NaCuBrI in P3m1, (11-20) surface, 8.7 Å slab | HSE | ionization potential: 5.7 eV
Pb5CdS6 in C2/m, (100) surface, 10.1 Å slab | HSE | ionization potential: 5.7 eV
K2SnBr4 in C2/m, (100) surface, 12.4 Å slab | GGA-PBEsol | ionization potential: 6.1 eV
ZrSe2 in P63mc, ultrathin sheet, 1L | HSE06+D3 | ionization potential: 6.2 eV; vs observed: ZrSe2 (P-3m1): ionisation energy 6.12 eV (single crystal, (001) face, photoemission)
BaTlSb in P63mc, (10-10) surface, 12.6 Å film | r2SCAN+SOC | ionization potential: 3.2 eV
Si3C2Ge in Pmn21, (100) surface, 9.3 Å film | LDA | ionization potential: 5.0 eV
InSiS3 in P-31m, sheet, 1 layer | MS1 | ionization potential: 6.6 eV
SrAu2SnS4 in I222, (010) surface, 15.2 Å slab | PBEsol+D3 | ionization potential: 5.4 eV
AgZnPO4 in I-4, (100) surface, 7.7 Å film | r²SCAN | ionization potential: 7.1 eV
RhPCl2 in P3m1, sheet, 2 layers | vdW-DF2 (remark: doubtful) | ionization potential: 7.5 eV
HfZr2S3Se3 in R3, ultrathin sheet, 3-layer | r2SCAN+rVV10 (remark: doubtful) | ionization potential: 6.2 eV
BiInO3 in Pnma, (001) surface, 8.4 Å film | GGA-PBEsol | ionization potential: 5.3 eV
BeHgZnS3 in Imm2, (100) surface, 3.7 Å slab | r²SCAN | ionization potential: 5.6 eV
K2TlVSe4 in I-42m, (001) surface, 15.3 Å slab | GGA-PBEsol | ionization potential: 5.4 eV
Rb2NbO3F in I4mm, (100) surface, 6.0 Å slab | GGA-PBEsol | ionization potential: 4.2 eV
ordered PbSe0.5Te0.5 in P4/nmm, (101) surface, 8.4 Å slab | LDA | ionization potential: 4.5 eV
CuB2C8N8 in C2/m, ultrathin sheet, 1L | r2SCAN+D3(BJ)-ATM | ionization potential: 9.0 eV
LaSbP2 in Cm, (010) surface, 4.0 Å slab | HSE | ionization potential: 5.7 eV
Hf3S4Se2, ultrathin sheet | TM | ionization potential: 6.1 eV
ordered GaSe0.5S0.5 in Pmn21, ultrathin sheet, 2-layer | sX-LDA | ionization potential: 6.3 eV
Sn3S3Se2Te in Cm, ultrathin sheet, 1L | r2SCAN+rVV10 (remark: doubtful) | ionization potential: 5.9 eV
Sr2CaBN3 in P4/mmm, (110) surface, 13.0 Å film | r2SCAN+SOC | ionization potential: 2.6 eV
KHg2AlS4 in I222, (100) surface, 12.8 Å slab | LDA | ionization potential: 6.1 eV
Sc2In3N5 in R3m, (11-20) surface, 5.2 Å film | HSE | ionization potential: 4.9 eV